Crystal, Symmetry, System, Method, Remark, Result, experiment
InAl2Sb3, Cc, -, HSE, -, calculated largest spacing between adjacent energy levels near the Fermi level 1.518 eV; calculated energy separation between the highest filled and lowest empty states 1.518 eV, -
ordered Cd₀.₅Zn₀.₅Te, Cm, -, SG4, -, calculated largest spacing between adjacent energy levels near the Fermi level 0.685 eV; calculated energy separation between the highest filled and lowest empty states 0.685 eV, -
VP₂O₇, C2/c, "niobium atom occupying a vanadium lattice site (Nb_V), on 1 of 4 sublattice sites", r2SCANh, doubtful, calculated largest spacing between adjacent energy levels near the Fermi level 2.506 eV, -
Cs₂Cu₃SnF₁₂, R3̄m, "neutral vacant copper site (Va_Cu), 36-site supercell", SCAN0, "not the ground state; doubtful: the moment doesn't fit the electron count, so bands are partly filled on this k-mesh", calculated largest spacing between adjacent energy levels near the Fermi level 0.648 eV; calculated energy separation between the highest filled and lowest empty states 0.000 eV; total magnetic moment per cell 4 μB; highest spin magnetic moment among all atomic sites 1.019 μB, -
SnB₄O₇, Pmn2₁, "aluminum atom occupying a boron lattice site (Al_B) (site 1 of 2), on 1 of 16 sublattice sites", DD-r2SCANH, -, calculated largest spacing between adjacent energy levels near the Fermi level 5.798 eV; calculated energy separation between the highest filled and lowest empty states 5.798 eV, -
ordered Ba₀.₅Ca₀.₅AuAs, P3̄m1, "neutral native barium interstitial (Baᵢ), 24-site supercell", HSE, doubtful: a label or description may not fit the structure that was computed, calculated largest spacing between adjacent energy levels near the Fermi level 0.521 eV; calculated energy separation between the highest filled and lowest empty states 0.521 eV, -
NaCl-type BaO, -, "silicon atom occupying an oxygen lattice site (Si_O), Si doping level: 3.7%", HSE, "doubtful: the cells may be in different spin or electronic states, so their differences needn't come from the stated change", calculated largest spacing between adjacent energy levels near the Fermi level 1.093 eV; calculated energy separation between the highest filled and lowest empty states 1.093 eV, "undoped BaO (NaCl structure, Fm-3m): band gap = 3.98 eV (2 K, direct, at X)"
orthorhombic BiCrO₃, -, -, DD-r2SCANH, not the ground state, calculated largest spacing between adjacent energy levels near the Fermi level 2.719 eV; calculated energy separation between the highest filled and lowest empty states 2.719 eV; highest spin magnetic moment among all atomic sites 2.588 μB, "BiCrO3 (C2/c): band gap = 2.7 eV (approximate value); BiCrO3 (monoclinic distorted perovskite, C2/c): ordered moment = 2.55 μB (powder, for Cr, neutron diffraction)"
NaCd₂InS₄, I4̄2m, "neutral indium-on-sodium antisite defect (In_Na), 32-site supercell", HSE, -, calculated largest spacing between adjacent energy levels near the Fermi level 1.414 eV; calculated energy separation between the highest filled and lowest empty states 0.476 eV, -
ScAs₃S₆, P2₁/m, -, B1WC, -, calculated largest spacing between adjacent energy levels near the Fermi level 1.313 eV; calculated energy separation between the highest filled and lowest empty states 1.313 eV, -
B₄C, Cm, -, HSE, -, calculated largest spacing between adjacent energy levels near the Fermi level 3.817 eV; calculated energy separation between the highest filled and lowest empty states 3.817 eV, "B4C (icosahedral, R-3m): band gap = 2.0 eV"
Tl₅Se₂I, I4/mcm, "neutral vacant selenium site (Va_Se), 32-site supercell", GGA-PBEsol, -, calculated largest spacing between adjacent energy levels near the Fermi level 0.236 eV; calculated energy separation between the highest filled and lowest empty states 0.000 eV, -
high-pressure clinoenstatite (MgSiO₃), C2/c, -, GGA-PBEsol, -, calculated largest spacing between adjacent energy levels near the Fermi level 4.581 eV; calculated energy separation between the highest filled and lowest empty states 4.581 eV, "MgSiO3 (enstatite, Pbca): band gap = 8.8 eV (300 K, normal-incidence specular reflectance)"
ordered Mg₀.₅Hg₀.₅SiP₂, I4̄, "cadmium atom occupying a mercury lattice site (Cd_Hg), on 1 of 5 sublattice sites", DD-r2SCANH, -, calculated largest spacing between adjacent energy levels near the Fermi level 2.279 eV; calculated energy separation between the highest filled and lowest empty states 2.279 eV, -
2H-MoTe2, P63/mmc, -, HSE, -, calculated largest spacing between adjacent energy levels near the Fermi level 1.183 eV; calculated energy separation between the highest filled and lowest empty states 1.183 eV, "band gap = 1.0 eV (indirect, bulk)"
ferroelectric LiTaO3, R3c, "Ag substituting for Ta, 1 in 14", r²SCAN, -, calculated largest spacing between adjacent energy levels near the Fermi level 2.960 eV; calculated energy separation between the highest filled and lowest empty states 1.339 eV, undoped LiTaO3 (R3c): band gap = 4.5 eV (UV absorption edge)
SrPbTi₂O₆, C2/m, "neutral vacant lead site (Va_Pb), 40-site supercell", r²SCAN, doubtful, calculated largest spacing between adjacent energy levels near the Fermi level 1.545 eV, Pb0.5Sr0.5TiO3 (alloy): optical gap = 3.55 eV (film)
FeSb4, C2, -, HSE, -, calculated largest spacing between adjacent energy levels near the Fermi level 0.965 eV; calculated energy separation between the highest filled and lowest empty states 0.965 eV, -
ordered In₀.₅Ga₀.₅BN₂, I4̄2m, "neutral vacant indium site (Va_In), 32-site supercell", HSE, -, calculated largest spacing between adjacent energy levels near the Fermi level 0.701 eV; calculated energy separation between the highest filled and lowest empty states 0.000 eV; total magnetic moment per cell 3 μB; highest spin magnetic moment among all atomic sites 0.524 μB, -
InSbSe, Cm, "bismuth atom occupying a selenium lattice site (Bi_Se) (site 2 of 2), on 1 of 12 sublattice sites", AK13, -, calculated largest spacing between adjacent energy levels near the Fermi level 1.380 eV; calculated energy separation between the highest filled and lowest empty states 0.000 eV, -
YLuS₃, Cmcm, "neutral interstitial helium atom (Heᵢ), 30-site supercell", Hartree-Fock, -, calculated largest spacing between adjacent energy levels near the Fermi level 7.714 eV; calculated energy separation between the highest filled and lowest empty states 7.714 eV, -
CuGa5Te8, C2, "Sb substituting for Te (site 1 of 4), 1 in 24", HSE, "doubtful: the k-mesh, or the interpolation on it, may be too coarse", calculated largest spacing between adjacent energy levels near the Fermi level 0.814 eV, -
ordered Ga₀.₅Al₀.₅P₀.₈₇₅As₀.₁₂₅, P1, -, r²SCAN, -, calculated largest spacing between adjacent energy levels near the Fermi level 1.753 eV; calculated energy separation between the highest filled and lowest empty states 1.753 eV, -
NaLiZnO₂, P3m1, -, HSE, -, calculated largest spacing between adjacent energy levels near the Fermi level 3.410 eV; calculated energy separation between the highest filled and lowest empty states 3.410 eV, -
gurimite (Ba₃V₂O₈), -, "zirconium atom occupying a barium lattice site (Zr_Ba) (6-fold site), Zr doping level: 16.7%", evGW0@r2SCAN, "doubtful: the cells may differ in a second way, such as a distortion that only some of them made, so their differences needn't come from the stated change", calculated largest spacing between adjacent energy levels near the Fermi level 3.274 eV; calculated energy separation between the highest filled and lowest empty states 3.274 eV, "undoped Ba3V2O8 (R-3m): band gap = 3.8 eV (powder, diffuse reflectance)"
MgPd3O6, Cmmm, "Ir substituting for Pd (6-fold site), 1 in 12", HSE, -, calculated largest spacing between adjacent energy levels near the Fermi level 1.205 eV; calculated energy separation between the highest filled and lowest empty states 1.205 eV; total magnetic moment per cell 1 μB; highest spin magnetic moment among all atomic sites 0.588 μB, -
monoclinic InNbO₄, -, "lithium atom occupying an indium lattice site (Li_In), on 1 of 8 sublattice sites", GGA-PBEsol, doubtful: the cell isn't fully relaxed, calculated largest spacing between adjacent energy levels near the Fermi level 3.272 eV; calculated energy separation between the highest filled and lowest empty states 0.000 eV, -
minium (Pb₃O₄), -, "palladium atom occupying a lead lattice site (Pd_Pb) (6-fold site), on 1 of 12 sublattice sites", LDA, -, calculated largest spacing between adjacent energy levels near the Fermi level 0.946 eV; calculated energy separation between the highest filled and lowest empty states 0.946 eV, "undoped Pb3O4 (red lead, P42/mbc): band gap = 2.14 eV"
Ga₂AlPSb₂, I4̄m2, "neutral antimony-on-gallium antisite defect (Sb_Ga), 30-site supercell", LDA, -, calculated largest spacing between adjacent energy levels near the Fermi level 0.247 eV; calculated energy separation between the highest filled and lowest empty states 0.247 eV, -
powellite (CaMoO₄), -, "cobalt atom occupying a calcium lattice site (Co_Ca), Co doping level: 25%", HSE, -, calculated largest spacing between adjacent energy levels near the Fermi level 4.505 eV; calculated energy separation between the highest filled and lowest empty states 4.505 eV; total magnetic moment per cell 3 μB; highest spin magnetic moment among all atomic sites 2.702 μB, "undoped CaMoO4 (I41/a): band gap = 4.76 eV (single crystal, optical absorption edge)"
MgZrN2, Pnma, -, HSEsol, -, calculated largest spacing between adjacent energy levels near the Fermi level 2.391 eV; calculated energy separation between the highest filled and lowest empty states 2.391 eV, -
2H-YCuO₂, -, -, DSH, -, calculated largest spacing between adjacent energy levels near the Fermi level 4.916 eV; calculated energy separation between the highest filled and lowest empty states 4.916 eV, YCuO2 (phase not stated): optical gap = 3.5 eV